compound, symmetry, system, lab value, functional, result
C6H6S6, #14, +2.4% uniaxial strain parallel to [010], -, r²SCANh, calculated smallest valence-to-conduction band gap at the same k-point 3.409 eV
rock-salt YN, #225, biaxially strained by +0.8% in the (110) plane, "unstrained YN (Fm-3m): smallest direct gap 1.45 eV (powder, optical absorption edge)", rSCAN, calculated smallest valence-to-conduction band gap at the same k-point 0.952 eV
C7H5N, Pc, -, -, HSE06+D3, calculated smallest valence-to-conduction band gap at the same k-point 4.650 eV; mh* (harmonic average over directions) 5.782 m₀
BiNbO4, #15, biaxially strained by -1.5% in the (010) plane, "BiNbO4 (P-1): optical gap 3.36 eV (at an unstated temperature, by diffuse reflectance, on a polycrystal)", TM, calculated smallest valence-to-conduction band gap at the same k-point 2.731 eV